Formula; Space group; Case; Functional; Volume [Å³/atom]; experiment
NbRh; P4/mmm; +1.6% biaxial strain in the (100) plane; SevenNet-l3i5 (machine-learned potential); 16.3; unstrained NbRh (P4/mmm): volume 15.38 Å³/atom (diffraction)
ScNiGa5; P4/mmm, #123; -; HSE; 16.1; -
ScNi4Al; Cmmm, #65; -; BEEF-vdW; 13.5; -
LuScAs2O8; I-4m2, #119; -; GGA-PBEsol; 12.0; -
NbAu4; I4/m, #87; -0.8% uniaxial deformation along [001]; HSEsol; 16.8; -
LiBaAs; P-6m2, #187; -; PET-OMat-S (machine-learned potential); 27.6; -
Sc3VN4; Cmmm, #65; -; GGA-PBEsol; 10.3; -
Al3N2P; P31m; -; PET-OMat-S (machine-learned potential); 13.5; -